compound & symmetry & case & functional & remark & result & experiment \\
\hline
Li2NbVSe4 & P-6m2 & - & PET-OMat-S (machine-learned potential) & - & ΔH$_f$ -1.00 eV atom⁻¹ & - \\
Cs$_2$GeClBr$_3$ & Immm, no. 71 & (001)-plane biaxial strain: -3% & vdW-DF-C09 & - & electron effective mass m* 0.16 m₀ & - \\
MgPtGa & P6$_3$/mmc, no. 194 & - & DFT-PBEsol & - & ΔH$_f$ -0.69 eV atom⁻¹ & - \\
epsilon-iron monosilicide & - & under biaxial strain of -4.5% in the (110) plane, other dimensions fixed & DFT (LDA) & doubtful: the gap is so narrow that the bands may be crossed or inverted & theoretical VBM–CBM gap 0.03 eV & unstrained FeSi (ε, B20, P213): band gap 0.06 eV \\
HfTaSe$_4$ & P-3m1, no. 164 & - & rev-vdW-DF2 & - & cell volume per atom 23.2 Å^3/atom & - \\
carbon diselenide (CSe$_2$) & P-3m1, no. 164 & - & rev-vdW-DF2 & - & ΔH$_f$ 1.32 eV atom⁻¹ & - \\
W$_3$Mo$_4$ & Fmm2, no. 42 & - & MACE-MPA-0 (machine-learned potential) & - & min. optical phonon freq. at Γ (imag. as negative) 56.41 1/cm & - \\
HfFeAl5 & P4/mmm & -1.2% biaxial strain in the (110) plane & PBEsol+DMFT & - & largest persistent d-electron local moment in the paramagnet 0.203 μ_B; maximum instantaneous local moment of a d shell 1.628 μ_B; ratio of the quasiparticle effective mass to the band mass 1.178 & - \\
C4H6I2N2Zn & Cmcm & at 2 GPa & rVV10 & without LO-TO splitting & highest optical phonon frequency at Γ 3092 1/cm & - \\
Hf2Pd3Si4 & P-3m1 & - & DFT-PBEsol & - & ΔH$_f$ -0.36 eV atom⁻¹ & - \\
Hf3VCo4 & P4/mmm & - & DFT (LDA) & doubtful; without LO-TO splitting & highest optical phonon frequency at Γ 252 1/cm & - \\
Hf$_2$Co$_2$Ag & P4/mbm, no. 127 & - & r²SCAN+rVV10 & - & ΔH$_f$ -0.16 eV atom⁻¹ & - \\
Ru3NiAl4 & Cmmm & -0.8% uniaxial strain along [001] & mBEEF & - & D(E) averaged from about 0.2 eV below to about 0.2 eV above E$_F$ 0.459 states/eV per atom & - \\
CsRbBr$_2$I$_4$ & R-3m, no. 166 & - & MS0 & - & hole eff. mass (directional harmonic avg.) 1.580 m₀ & - \\
Ir$_2$Co$_3$PtAl$_2$ & Pmmm, no. 47 & (001)-plane biaxial strain: +0.5% & DFT-PBEsol & - & magnetization M 0.58 μB per atom & - \\
C$_{28}$H$_{16}$N$_2$ & C2/c, no. 15 & - & rVV10 & - & lattice parameter a 10.88 Å; lattice parameter b 23.90 Å; mass per unit volume 1.375 g cm⁻³; average nearest-neighbour interatomic distance 1.170 Å; cell angle beta (conventional cell) 97.19 degrees; d$_{min}$(N–first shell) 1.348 Å & a = 11.053, b = 23.965, c = 7.263 Å (190 K, on the paper's own axes) \\